DFT results

MACE-MPA-0 (machine-learned potential) predicts that CdGaSbSe (R3m, No. 160) has a volume per atom of 29.8 A^3/atom. PBEsol gives Al8PAs7 (R3m) a volume per atom of 22.5 A^3/atom. GFN1-xTB (tight binding) predicts that In8P7As (P3m1, No. 156) has a volume per atom of 26.8 A^3/atom. MACE-MPA-0 (machine-learned potential) gives WMo (Cmme, No. 67) a volume per atom of 15.9 A^3/atom. r2SCAN gives Zn4RhCu (I4/mmm, No. 139) a volume per atom of 16.1 A^3/atom. r2SCAN+D3(BJ) gives InGaTe3 (Cmc21, No. 36) (+4.5% axial strain in the [100] direction) a volume per atom of 32.6 A^3/atom. optPBE-vdW gives Ti2MoWGe4Si4 (C222, No. 21) a volume per atom of 15.1 A^3/atom. r2SCAN gives K2AgSb (Cmcm, No. 63) a volume per atom of 34.2 A^3/atom. Experimentally, K2AgSb (C2221) has a volume of 33.97 Å³/atom (diffraction). vdW-DF3-opt1 gives Si2CGe (P3m1, No. 156) (+2.4% isotropic strain within the (0001) plane) a volume per atom of 15.8 A^3/atom. rVV10 predicts that AlClBr2 (P1) has a volume per atom of 26.0 A^3/atom. PBEsol gives Cu6S2Se (I4/mmm, No. 139) a volume per atom of 14.5 A^3/atom. HISS gives V2Ir3 (I4/mmm, No. 139) a volume per atom of 13.8 A^3/atom.